Simulation summary

HSE06 run on Ti2GeC MAX phase (P63/mmc) finished: formation energy from the elements = -0.90 eV per atom
optB88-vdW run on orthorhombic dicobalt silicide finished: formation energy from the elements = -0.37 eV per atom [experiment: formation enthalpy = -117.2 kJ/mol (298 K)]
PBE run on Ba2V4Te3O18 (C2/c) (remark: it relaxed far from the starting structure) finished: formation energy from the elements = -2.10 eV per atom
PBE run on rock-salt lead selenide finished: formation energy from the elements = -0.56 eV per atom [experiment: formation enthalpy = -23.8 kcal/mol (NaCl type, 298 K)]
PBE+U run on monoclinic europium(III) tungstate (C2/c) finished: formation energy from the elements = -2.56 eV per atom
HSE06, corrected for spin-orbit coupling run on Zr2SnC MAX phase (P63/mmc) finished: formation energy from the elements = -0.91 eV per atom
RPBE run on orthorhombic antimony selenoiodide (Pnma) (remark: it relaxed far from the starting structure) finished: formation energy from the elements = -0.32 eV per atom [experiment: formation enthalpy = -22.3 kcal/mol (vapour pressure measurement)]
revPBE+D3 run on cubic ScNi (Pm-3m) finished: formation energy from the elements = -0.54 eV per atom [experiment: formation enthalpy = -89.4 kJ/mol, or -0.4633 eV/atom (powder, direct synthesis calorimetry)]
r2SCAN run on cubic PrRu4P12 (Im-3) finished: formation energy from the elements = -0.74 eV per atom
optB86b-vdW run on tetragonal SrAuSi3 (I4mm) finished: formation energy from the elements = -0.40 eV per atom
revPBE+D3 run on tetragonal Sr2ZnSn2OS6 (P-42_1m) finished: formation energy from the elements = -1.26 eV per atom
r²SCAN+rVV10 run on C14 TaMn2 finished: formation energy from the elements = -0.12 eV per atom [experiment: formation enthalpy = -43 kJ/mol, or -0.15 eV per atom (give or take 0.026, by direct synthesis calorimetry)]
rev-vdW-DF2 run on stannite-type CZTSe finished: formation energy from the elements = -0.37 eV per atom [experiment: Cu2ZnSnSe4 (I-4): formation enthalpy = -391.91 kJ/mol (298 K, calorimetry from elements)]
r²SCAN0 run on cubic GdPd3 (Pm-3m) finished: formation energy from the elements = -1.01 eV per atom [experiment: formation enthalpy = -319 kJ/mol (powder, direct synthesis calorimetry)]
revTPSS run on GdFeO3-type YTiO3 finished: formation energy from the elements = -3.29 eV per atom
r²SCAN+rVV10 run on monoclinic NaAsS2 (P2_1/c) finished: formation energy from the elements = -0.72 eV per atom
rVV10 run on In2Te3 (Imm2) finished: formation energy from the elements = -0.27 eV per atom [experiment: In2Te3 (F-43m): formation enthalpy = -191.7 kJ/mol]
rev-vdW-DF2 run on tetragonal lanthanum copper oxytelluride (P4/nmm) finished: formation energy from the elements = -1.97 eV per atom
PET-OMATPES (a learned potential that was trained on r²SCAN), at its own relaxed structure and not DFT's run on cubic sodium oxide (Fm-3m) finished: formation energy from the elements = -1.38 eV per atom [experiment: formation enthalpy = -99.4 kcal/mol (anti-fluorite, 298 K)]
revTPSS run on BaCu2GeS4 (P3121) finished: formation energy from the elements = -0.80 eV per atom
r²SCAN, corrected for spin-orbit coupling run on cubic Ru3Sn7 (Im-3m) finished: formation energy from the elements = -0.16 eV per atom
PBE0 run on monoclinic zirconium tetrachloride (P2/c) finished: formation energy from the elements = -1.99 eV per atom [experiment: formation enthalpy = -231.9 kcal/mol (298 K)]
HSEsol run on rock-salt europium telluride (Fm-3m) finished: formation energy from the elements = -1.95 eV per atom [experiment: formation enthalpy = -389.9 kJ/mol (rock-salt, 298 K)]
BLYP run on NaCl-type thulium monotelluride, 4f electrons in the valence finished: formation energy from the elements = -1.58 eV per atom